Simulation summary

Q: What does MGGAC give for RhSn2 (I4/mcm) ((110) plane strained biaxially by -2%)?
A: The computed band gap is 0.00 eV.
As measured, unstrained RhSn2 (C16, I4/mcm) has a band gap of 0 eV (a metal, no gap).

Task: estimate the HSE06 hybrid DFT result for Heusler NbCo2Al (Fm-3m) (at 4 GPa).
Answer: computed band gap 0.00 eV

Task: estimate the DFT-LDA result for GeH3Cl (Cmc21) (at 3 GPa).
Answer: computed band gap 4.19 eV

Task: estimate the vdW-DF-cx result for FePtPd3Ir3 (Pmm2).
Answer: computed band gap 0.00 eV

Task: estimate the r2SCAN meta-GGA result for TaGeBi (P4/nmm).
Answer: computed band gap 0.00 eV

Task: estimate the HSE06 hybrid DFT result for WRu3FeSi5 (P4mm).
Answer: computed band gap 0.00 eV

Q: What does HSE12 give for TaPt6Pb (Amm2)?
A: The computed band gap is 0.00 eV.

Task: estimate the DSH result for NaP3O8 (C2/m) (uniaxial strain ε = -1% along [001]).
Answer: computed band gap 9.35 eV

Task: estimate the HSE06+D3 result for IF5 (Cmc21) ((001) plane strained biaxially by +2%).
Answer: computed band gap 6.56 eV

Q: What does GW (G₀W₀@HSE06) give for CsNa2As (Fm-3m)?
A: The computed band gap is 1.80 eV.

Task: estimate the mBEEF result for Lu4SbSe3 (I4/mmm).
Answer: computed band gap 0.00 eV

Q: What does HISS give for UBiTe (P4/nmm) ((001) plane strained biaxially by +3%)?
A: The computed band gap is 0.00 eV.

Q: What does PBEsol+DMFT give for Ti3S4Te2 (P3m1) (lattice parameters set to Hf3S4Te2 values)?
A: The computed band gap is 0.00 eV.

Task: estimate the QSGW result for Ta2O5 (P-1).
Answer: computed band gap 5.98 eV
When Ta2O5 (phase not stated) is measured, the band gap is 4.0 eV (approximate).

Task: estimate the r2SCAN meta-GGA result for TaV3Pd4 (P-1).
Answer: computed band gap 0.00 eV

Q: What does GFN1-xTB (tight binding) give for B3AlN3As (Pmm2)?
A: The computed band gap is 0.00 eV.

Q: What does PBEsol+DMFT give for CuAl2-type FeGe2 ([110]–[001] shear strain: +1.5%)?
A: The computed band gap is 0.00 eV.
As measured, unstrained FeGe2 (I4/mcm) has a band gap of 0 eV (metallic, no gap).

Task: estimate the HSE03 result for NaSrHgBi (F-43m).
Answer: computed band gap 0.52 eV

Task: estimate the HSEsol result for IrRh2CoAl4 (R-3m).
Answer: computed band gap 0.00 eV

Q: What does rMS-RPBEl give for Ti4Ru2NiAl9 (P4mm) (uniaxial strain ε = +2% along [001])?
A: The computed band gap is 0.00 eV.

Q: What does HSE06 hybrid DFT give for Cs3K2AgSb2 (R-3m) ((10-10) plane strained biaxially by -1.2%)?
A: The computed band gap is 1.60 eV.

Q: What does GLLB-SC give for HfTiO4 (Cmmm)?
A: The computed band gap is 4.29 eV.
Measurements on HfTiO4 (orthorhombic, Pbcn) find an optical gap of 3.42 eV (film, annealed, indirect allowed transition, XPS Hf:Ti 0.38:0.62, optical absorption).

Task: estimate the r2SCAN+D3(BJ)-ATM result for InGaAlSb3 (Cm) (+1.5% uniaxial strain along [001]).
Answer: computed band gap 0.63 eV

Q: What does vdW-DF-cx give for Ca2WSeO8 (P2/c)?
A: The computed band gap is 3.89 eV.